Task: estimate the DFT (PBEsol) result for SnMgAs2 (R3m, rhombohedral) (+1.5% strain applied along the [0001] axis).
Answer: strain energy per atom 1.263 meV/atom and σ (uniaxial, tension positive) 0.880 GPa

Task: estimate the r2SCAN+rVV10 result for Pb2MgS2Se (P-3m1) (+3% biaxial strain in the (0001) plane).
Answer: strain energy per atom 11.96 meV/atom and mean in-plane stress σ∥ (positive = tensile) 2.612 GPa

Task: estimate the DFT (PBE) result for ordered NiGe0.5Si0.5 (P2_1/m, monoclinic) (-1% biaxial strain parallel to (001)).
Answer: calculated energy gap 0.00 eV

Task: estimate the DFT (PBEsol) result for TaGeSi (I4mm, tetragonal).
Answer: electronic density of states at the Fermi level N(EF) 0.276 states/eV per atom and ⟨vF⟩ 7.890 10⁵ m/s

Task: estimate the optB88-vdW result for WTiAs2 (Imm2, orthorhombic) (+1% biaxial strain parallel to (010)) (remark: without LO-TO splitting).
Answer: highest-frequency Γ mode without LO–TO splitting 308 cm^-1

Task: estimate the DFT (PBEsol) result for MoSiC2 (P3m1, trigonal).
Answer: cell parameter a 3.100 Å, unit-cell parameter c 16.47 Å, crystallographic density Dx 5.384 g cm⁻³ and average nearest-neighbor distance 1.917 Å

Task: estimate the rVV10 result for CdCl2 (R-3m, rhombohedral).
Answer: G_Hill 11.02 GPa, aggregate Young's modulus Y (VRH) 28.83 GPa, single-crystal elastic constant C11 56.26 GPa, single-crystal elastic constant C12 23.05 GPa and single-crystal elastic constant C13 14.19 GPa

Task: estimate the DFT (PBE) result for GaGdGe (P-6m2, hexagonal).
Answer: ⟨vF⟩ 3.659 10⁵ m/s and highest spin moment of any atom 6.771 μ_B

Q: What does HSE06 hybrid DFT give for VHf3O8 (P-4m2, tetragonal)?
A: The highest spin moment of any atom is 0.877 μ_B.

Q: What does HSE06@PBE give for α-GeTe ((0001) plane strained biaxially by +1.6%, remaining dimensions unchanged)?
A: The calculated lowest direct bandgap is 0.866 eV.

Q: What does DFT (PBE) give for Ga3InTeSe3 (P3m1, trigonal) (+3% [11-20] uniaxial strain, lateral dimensions fixed)?
A: The calculated energy gap is 0.00 eV.

Q: What does PET-OMat-S (machine-learned potential) give for rock-salt PbTe (Fm-3m) (+1.6% biaxial strain in the (111) plane)?
A: The strain energy per atom is 2.445 meV/atom and the mean in-plane stress σ∥ (positive = tensile) is 0.672 GPa.

Task: estimate the DFT (PBE) result for WNb2TaC2 (P3m1, trigonal).
Answer: V/N 13.7 Å³/atom

Task: estimate the PET-OMat-S (machine-learned potential) result for Bi4NiPdCs4 (C2/m, monoclinic).
Answer: E_f -0.29 eV atom⁻¹

Q: What does r2SCAN+rVV10 give for VWHf2O8 (Cmmm, orthorhombic) (+2% biaxial strain parallel to (100))?
A: The electronic DOS in a window of about ±0.4 eV centered on the Fermi energy is 0.318 states/eV per atom, the degree of spin polarisation around EF is 69.48 % and the highest spin moment of any atom is 2.390 μ_B.

Q: What does PBE+D3(BJ) give for GaIn3Te2Se2 (P3m1, trigonal) (-3% strain applied along the [1-100] axis)?
A: The strain energy per atom is 4.724 meV/atom and the σ (uniaxial, tension positive) is -1.633 GPa.

Task: estimate the LAK result for Sn2Cd2Ti2Zr (Fmmm, orthorhombic) (remark: doubtful: it includes the strain energy of another functional's geometry).
Answer: E_f -0.05 eV atom⁻¹

Task: estimate the MACE-MPA-0 (machine-learned potential) result for MgCd2O3 (Cmc21).
Answer: E_f -1.68 eV atom⁻¹

Q: What does PET-OMAD-S (machine-learned potential) give for Ge3Si13 (Cm)?
A: The V/N is 20.5 Å³/atom.

Task: estimate the HSE06 hybrid DFT result for a sheet of ScSbSeTe2 (+4% biaxial strain in its plane).
Answer: calculated energy gap 1.47 eV

Task: estimate the DFT (PBE) result for Zn6SSe5 (P3m1).
Answer: E_f -0.71 eV atom⁻¹

Q: What does DFT-LDA give for TiAl3-type Ga3Nb?
A: The V/N is 15.1 Å³/atom.
Measurements on Ga3Nb (I4/mmm) find a volume of 15.65 Å³/atom (293 K, diffraction).

Task: estimate the DFT-LDA result for cubic TaNaO3 (+2% biaxial strain parallel to (001)) (remark: without LO-TO splitting).
Answer: highest-frequency Γ mode without LO–TO splitting 613 cm^-1

Task: estimate the Stillinger-Weber (force field) result for Cd7SeSTe5 (Cm).
Answer: bulk elastic modulus 46 GPa

Q: What does DFT-LDA give for Zr2Hf2C3N (R3m, rhombohedral) (+1.5% [0001] uniaxial strain, lateral dimensions fixed)?
A: The electronic DOS in a window of about ±0.2 eV centered on the Fermi energy is 0.164 states/eV per atom.

Q: What does DFT (PBE) give for Mg4Cd3S4Se3 (R3m, rhombohedral)?
A: The calculated lowest direct bandgap is 1.244 eV.

Task: estimate the DFT (PBEsol) result for Al3YLa2O9 (Cmmm, orthorhombic) (+1.6% biaxial strain parallel to (001)).
Answer: calculated energy gap 2.91 eV

Task: estimate the r2SCAN meta-GGA result for WBaO4 (Cmcm, orthorhombic).
Answer: V/N 14.2 Å³/atom

Task: estimate the DFT (PBEsol) result for ordered Sc0.8In0.2N (C2/m, monoclinic).
Answer: V/N 11.4 Å³/atom

Q: What does r2SCAN meta-GGA give for CaCdMg2Se4 (Cm, monoclinic) (at the lattice parameters of Mg2CdCaS4)?
A: The hole effective mass mh* harmonically averaged over directions is 0.600 m₀.

Q: What does PET-OMat-S (machine-learned potential) give for TiWCu2 (P4/mmm) (remark: without LO-TO splitting)?
A: The highest-frequency Γ mode without LO–TO splitting is 236 cm^-1.

Q: What does PET-OMAD-S+D3(BJ) (machine-learned potential) give for SnGeSiN4 (Pm, monoclinic)?
A: The V/N is 12.7 Å³/atom.